First-principles data

Q: What does AFQMC on cohesion (against r²SCAN) give for cubic MgO (magnesium oxide) [Fm-3m]?
A: The ΔE<sub>coh</sub> (AFQMC − DFT) is -0.07 eV per atom.

Q: What does r2SCAN give for trigonal BaPbNi<sub>2</sub>O<sub>6</sub> (barium lead nickel oxide) [P312]?
A: The ρ<sub>calc</sub> is 6.24 g cm⁻³, the decomposition energy ΔE<sub>d</sub> (compound minus competing phases) is 80 meV atom⁻¹ and the cohesion energy is 4.56 eV per atom.

Q: What does PBEsol give for tetragonal C<sub>4</sub>KN<sub>4</sub>Nb [P422]?
A: The net magnetization is 0.00 μB/atom.

Task: estimate the PBE result for trigonal Mn-Ni-Zn-Ga compound Mn<sub>3</sub>NiZnGa [P3m1].
Answer: ρ<sub>calc</sub> 7.54 g cm⁻³, decomposition energy ΔE<sub>d</sub> (compound minus competing phases) 161 meV atom⁻¹, cohesion energy 3.37 eV per atom and electronic DOS g(E<sub>F</sub>) 0.54 per eV per atom

Q: What does r2SCAN give for hexagonal K-Ba-Cd compound K<sub>2</sub>BaCd<sub>3</sub> [P6<sub>3</sub>/mmc]?
A: The average volume per atom is 38.6 Å3/atom.

Q: What does HSE06 give for Cs2Cu3ZrF12 [R-3m]?
A: The average volume per atom is 17.4 Å3/atom.
Experiment gives Cs2Cu3ZrF12 (R-3m) a volume of 16.79 Å³/atom (292 K, diffraction).

Task: estimate the r2SCAN result for cubic Li-Rh-Ga compound Li<sub>2</sub>RhGa [Fm-3m].
Answer: net magnetization 0.00 μB/atom

Task: estimate the r2SCAN result for tetragonal YFe<sub>2</sub>Si<sub>2</sub> (yttrium iron silicide) [I4/mmm] (spin polarization neglected).
Answer: average volume per atom 14.8 Å3/atom

Task: estimate the PBEsol+DMFT at 600 K result for rhombohedral MnTcO<sub>3</sub> (manganese technetium oxide) [R-3] (double counting: following, kelvin: 600).
Answer: magnetic-ion share of the DOS at whichever edge of that gap has the smaller share 63 %

Q: What does r²SCAN, of the electrons alone give for orthorhombic Be<sub>3</sub>F<sub>2</sub>O<sub>2</sub> [Cmc2<sub>1</sub>]?
A: The optical index n is 1.538 and the birefringence Δn is 0.055.

Q: What does r2SCAN give for rhombohedral Rb<sub>4</sub>Na<sub>6</sub>Cd<sub>2</sub>O<sub>7</sub> (rubidium sodium cadmium oxide) [R-3]?
A: The ρ<sub>calc</sub> is 3.57 g cm⁻³ and the cohesion energy is 2.82 eV per atom.

Task: estimate the r²SCAN+rVV10 result for Rb2MnCl6 [Fm-3m].
Answer: maximum local magnetic moment 2.91 μ_B, saturation magnetisation μ_0M_s 0.00 T and energy gain of the FM state over the most stable alternative spin configuration -4 meV per magnetic atom

Task: estimate the r²SCAN+U result for Fe2Rh2O5F3 [Amm2].
Answer: net magnetization 0.07 μB/atom

Task: estimate the the learned potential PET-OMATPES, at its own relaxed structure and not DFT's result for monoclinic FFeO<sub>4</sub>SiV [C2/c].
Answer: volume after relaxation with a machine learning potential 11.69 Å3/atom, E<sub>f</sub> (MLIP energies, MLIP-relaxed geometries) -2.511 eV per atom and ML-potential decomposition energy (negative if stable, all structures relaxed with the same potential) 49 meV atom⁻¹

Q: What does r2SCAN give for monoclinic BaN<sub>6</sub> [P2<sub>1</sub>/m]?
A: The ρ<sub>calc</sub> is 3.23 g cm⁻³ and the cohesion energy is 4.63 eV per atom.
Experimentally, BaN6 (P21/m) has a density of 3.22 g/cm³.

Task: estimate the r²SCAN+U+rVV10 result for Cu2CoI4 [I-42m].
Answer: ρ<sub>calc</sub> 5.46 g cm⁻³ and decomposition energy ΔE<sub>d</sub> (compound minus competing phases) 6 meV atom⁻¹

Task: estimate the HSE06 result for orthorhombic TlPtAuS<sub>2</sub> (thallium platinum gold sulfide) [Pnma].
Answer: theoretical smallest valence-to-conduction band separation at the same k-point 0.85 eV

Task: estimate the DD-r²SCANH with spin-orbit coupling result for orthorhombic Au<sub>4</sub>ClI<sub>3</sub> [Cmm2].
Answer: theoretical energy gap 2.32 eV

Task: estimate the r²SCAN+U result for CdCo<sub>2</sub>O<sub>4</sub> spinel.
Answer: ΔH<sub>f</sub> -1.25 eV per atom

Q: What does r²SCAN+rVV10 give for cubic elpasolite Br<sub>6</sub>Cs<sub>2</sub>LaLi?
A: The net magnetization is 0.00 μB/atom.

Task: estimate the HSE06 result for rhombohedral Br<sub>3</sub>IrTe<sub>6</sub> [R-3c].
Answer: theoretical smallest valence-to-conduction band separation at the same k-point 1.81 eV

Task: estimate the r2SCAN result for Sc3Pd3SbAs2 [P-62m].
Answer: ΔH<sub>f</sub> -1.15 eV per atom

Q: What does r2SCAN give for tetragonal La<sub>2</sub>TiO<sub>5</sub> (lanthanum titanium oxide) [I4mm]?
A: The theoretical smallest valence-to-conduction band separation at the same k-point is 2.76 eV.

Task: estimate the r²SCAN+rVV10 result for orthorhombic SiSr<sub>2</sub>.
Answer: ΔH<sub>f</sub> -0.48 eV per atom
Measurements on it find a formation enthalpy of -119.1 kJ/mol (powder, 298 K, Knudsen effusion mass spectrometry and weight loss).

Task: estimate the r²SCAN+rVV10 result for orthorhombic AlBaH<sub>2</sub>P [Pnma].
Answer: average volume per atom 22.6 Å3/atom

Q: What does r2SCAN give for CsGaTe2 [I-42d]?
A: The ΔH<sub>f</sub> is -0.85 eV per atom.

Q: What does r2SCAN give for rhombohedral As<sub>4</sub>O<sub>12</sub>Si<sub>3</sub> [R3]?
A: The net magnetization is 0.00 μB/atom.

Task: estimate the r2SCAN result for tetragonal NaLa<sub>2</sub>MnS<sub>5</sub> (sodium lanthanum manganese sulfide) [I4/mcm].
Answer: average volume per atom 24.1 Å3/atom

Task: estimate the r²SCAN+rVV10 result for BeCN2 [Cmc21].
Answer: ΔH<sub>f</sub> -0.50 eV per atom

Task: estimate the r2SCAN result for cubic Ba<sub>2</sub>GdWO<sub>6</sub> (barium gadolinium tungsten oxide) [Fm-3m].
Answer: net magnetization 0.80 μB/atom

Task: estimate the r²SCAN+rVV10 result for alpha-ClNZr.
Answer: theoretical smallest valence-to-conduction band separation at the same k-point 2.23 eV
In experiments on ClNZr (R-3m), the smallest direct gap is 3.4 eV (at an unstated temperature, by optical absorption).

Task: estimate the r²SCAN+rVV10 result for monoclinic Bi<sub>25</sub>Cl<sub>27</sub>O<sub>24</sub> [Cm].
Answer: ρ<sub>calc</sub> 6.11 g cm⁻³, decomposition energy ΔE<sub>d</sub> (compound minus competing phases) 27 meV atom⁻¹ and cohesion energy 3.67 eV per atom